Computed values

1. Sr2Ag4ZnGe3 (P-4m2): HSE03 volume 22.1 Å³/atom
2. cubic antiperovskite Ca3GeO (Pm-3m): r²SCAN volume 20.8 Å³/atom; vs experiment: volume 21.14 Å³/atom (diffraction)
3. niobium telluride (Nb3Te) (Pm-3n): PET-OMAD-S (machine-learned potential) volume 17.9 Å³/atom
4. Sr2LiAgIn4Sn2 (Amm2), 1 + 1 superlattice: PET-OMat-S (machine-learned potential) volume 27.5 Å³/atom
5. barium magnesium oxide (BaMgO4) (C2): MACE-MPA-0 (machine-learned potential) volume 14.2 Å³/atom
6. intermetallic Pd5Ru (Cmmm): r²SCAN volume 14.7 Å³/atom
7. NiAs-type titanium(II) sulfide: r²SCAN volume 14.8 Å³/atom; vs experiment: volume 15.18 Å³/atom (diffraction)
8. strontium lithium copper phosphide (Sr2LiCuP2) (Pmm2), 1 + 1 superlattice: HSE volume 21.6 Å³/atom
9. ordered Sn0.5Ge0.5O2 (P-42_1m), 2 + 2 superlattice: PET-OMat-S (machine-learned potential) volume 11.2 Å³/atom
10. TaNbZn4Tl2 (P4/mmm), 1 + 1 superlattice: r²SCAN volume 17.1 Å³/atom
11. intermetallic PtAuIn3 (P2/c), 2 + 2 superlattice: GGA-PBEsol volume 20.9 Å³/atom
12. Ca2LuGeN (P4/mmm): GGA-PBEsol volume 20.2 Å³/atom
13. intermetallic ZrMnZn3Hg (R3m): r²SCAN (remark: doubtful) volume 16.8 Å³/atom
14. ordered Hf1.5Zr1.5Ru2Ir (P4/mmm), 1 + 1 superlattice: SevenNet-0 (machine-learned potential) volume 17.6 Å³/atom
15. scandium indium telluride (ScInTe2) (R3m): PET-OMat-S (machine-learned potential) volume 31.4 Å³/atom
16. CsRbZn2SbP (P-3m1), 2 + 2 superlattice: r²SCAN volume 31.4 Å³/atom